Simulation summary

LaAuAl (space group No. 189) / SevenNet-0 (machine-learned potential) / K_0: 74 GPa
In3Ga3Sb4As2 (space group No. 156) / GGA-PBEsol / K_0: 50 GPa
Mg2RuSn (space group P63/mmc) / GGA-PBEsol / K_0: 92 GPa
Sc3S4 (space group No. 139) / GGA-PBEsol / K_0: 91 GPa
CaY4 (space group No. 87) / GGA-PBEsol / K_0: 35 GPa
Ba3As2 (space group No. 164) / GGA-PBEsol / K_0: 34 GPa
Rb2Mg2H4ClF (space group No. 139) / HSE / K_0: 40 GPa
Ga6Se5S (space group No. 8) / PET-OMat-S+D3(BJ) (machine-learned potential) / K_0: 31 GPa
Rb3KI8 (space group No. 8) / GGA-PBEsol / K_0: 9 GPa
IrAgCu2 (space group No. 10) / PET-OMat-S (machine-learned potential) / K_0: 166 GPa
CdLaZnIn2 (space group No. 107) / GGA-PBEsol / K_0: 67 GPa
NbMo3 (space group No. 71) / HSE / K_0: 261 GPa
alpha-BiB3O6 (space group No. 5) / PET-OMAD-S (machine-learned potential) / K_0: 51 GPa [expt.: bulk modulus = 38 GPa (high-pressure powder XRD)]
LaPtGe2Si (space group No. 107) / rev-vdW-DF2 / K_0: 100 GPa
W3GeO8 (space group No. 71) / GGA-PBEsol / K_0: 261 GPa
FeCoSn2Si2 (space group C2) / PET-OMat-S (machine-learned potential) / K_0: 124 GPa